- orthorhombic IrGe [Pnma], (100) face, slab thickness = 11.1 Å: SOGGA (remark: doubtful) electronic density of states near the Fermi level (within about 0.2 eV) 0.549 states/eV per atom
- monoclinic MgNi4Al8 [C2/m]: DFT-r2SCAN lattice parameter along the a axis 9.833 angstrom, cell length b 8.445 angstrom, lattice constant c 5.036 angstrom
- tetragonal ordered MgS0.5Te0.5 [I-42d]: SevenNet-0 (machine-learned potential) volume 28.0 Å3/atom
- YbHg3 [P63/mmc]: MACE-MPA-0 (machine-learned potential) ΔE_f -0.46 eV atom⁻¹
- tetragonal TiWCr2N2 [P4mm], (110) face, slab thickness = 4.1 Å: DFT-r2SCAN surface energy 2.12 J m⁻²
- vacancy-ordered double perovskite Rb2HfCl6 [Fm-3m], Ta substituting for Hf, 1 in 4: DD-PBE0 (remark: doubtful) theoretical largest energy gap near the Fermi level 3.347 eV
- Ti3Nb [Amm2], (010) surface, 4.7 Å film: DFT-PBEsol surface energy 1.98 J m⁻²
- tetragonal MgZr2Pd9 [P4/mmm], Vac_Zr^{×} center, relative to the pure elements, supercell of 24 atoms: DFT-PBEsol defect formation enthalpy ΔH_f 5.47 eV
- cubic CaSiO3 perovskite, Fe_Ca center, 1 out of 8: DFT-r2SCAN (remark: doubtful: the cell's symmetry or starting geometry may have kept it from a lower structure) average nearest-neighbor distance at the 12-coordinate dopant site 2.505 angstrom
- BaAuCu [P-6m2], Pt substituting for Au, 1 in 8: DFT-PBEsol (remark: doubtful) ΔE_sub -0.13 eV
- monoclinic Hf2VS3Se3 [Cm]: DFT (LDA) magnetic moment per atom 0.12 μ_B/atom
- orthorhombic Ti2MoGe2Si4 [C222], (001) face, slab thickness = 13.1 Å: HSEsol workfunction 3.78 eV
- hexagonal Ti5CuSb3 [P63/mcm]: DFT-HSE06 electronic density of states near the Fermi level (within about 0.4 eV) 0.479 states/eV per atom
- monoclinic CaTiF6 [C2/m], (100) face, slab thickness = 12.3 Å: DFT-r2SCAN electron affinity (EA) 4.57 eV
- tetragonal Rh2NiAl3 [P4/mmm], (110) face, slab thickness = 8.4 Å: DFT-HSE06 (remark: doubtful: it includes the strain energy of another functional's geometry) surface energy 1.85 J m⁻²
- trigonal Zr2SnS6 [P-3m1], Se_S center (site 3 of 3), 1 out of 24: HSE06+D3 lattice parameter along the a axis 3.661 angstrom, lattice constant c 18.14 angstrom, average nearest-neighbor distance at the 3-coordinate dopant site 2.680 angstrom, lattice volume change on a per-atom basis 0.543 %
- RbVOBr4 [C2], neutral H interstitial, 28-atom cell: revTPSS net spin magnetic moment per cell 1 μB, maximum atom-resolved spin moment 0.942 μB
- monoclinic TaSn3S8 [C2/m]: r²SCAN+D3(BJ) average layer-to-layer distance 5.878 angstrom
- trigonal ordered Sn0.4375Ge0.4375Si0.125 [P3m1]: DFT (LDA) theoretical energy gap between occupied and unoccupied states 0.000 eV
- cubic Nb3Al2C [P4132], (001) face, slab thickness = 3.5 Å: DFT-PBEsol surface energy 2.84 J m⁻²
- trigonal BaBi2O6 [P-31m], (10-11) face, slab thickness = 14.8 Å: mBEEF electron affinity (EA) 5.53 eV
- Ag4Zn [C2/m], Li substituting for Ag (next to 8 Ag and 4 Zn), 1 in 28: DFT-HSE06 ΔE_sub -0.46 eV
- hexagonal Sc3NiGa3Ge2 [P-62m], (10-10) face, slab thickness = 17.2 Å: DFT-r2SCAN average distance from each atom to its closest neighbor 2.575 angstrom, film thickness (nucleus to nucleus) 15.77 angstrom, min. internuclear distance 2.441 angstrom
- InAl4PSb4 [I-4], As substituting for Sb, 1 in 12: DFT-HSE06 theoretical largest energy gap near the Fermi level 1.802 eV, theoretical energy gap between occupied and unoccupied states 1.802 eV
- orthorhombic Zn2NBr [Pna21], (100) face, slab thickness = 9.3 Å: HISS+SOC theoretical bandgap 3.43 eV; vs experiment: bulk Zn2NBr (Pna21): band gap 3.28 eV
- ζ-V4C3, (11-20) face, slab thickness = 7.2 Å: N12 workfunction 3.59 eV
- orthorhombic BaAg5Ga2 [Immm], (010) face, slab thickness = 11.3 Å: DFT-r2SCAN workfunction 3.55 eV
- hexagonal MgCuP [P63mc]: DFT-PBEsol B_0 97 GPa
- In8As7Sb [I-42m], neutral Sb-on-As antisite (site 2 of 3), 32-atom cell, from the pure elements: rev-vdW-DF2 (remark: doubtful: it includes the strain energy of another functional's geometry) defect formation enthalpy ΔH_f 0.50 eV
- monoclinic TaSiC2 [Cm]: HSEsol electronic density of states near the Fermi level (within about 0.2 eV) 0.263 states/eV per atom
- MgZn6Se5Te2 [R3m], neutral Se vacancy (site 3 of 5), 42-atom cell: DFT-PBEsol theoretical largest energy gap near the Fermi level 0.403 eV, theoretical energy gap between occupied and unoccupied states 0.403 eV
- ScHfZr6 [P-6m2], neutral Hf-on-Zr antisite (site 2 of 2), 24-atom cell: DFT-PBEsol electronic density of states near the Fermi level (within about 0.4 eV) 0.971 states/eV per atom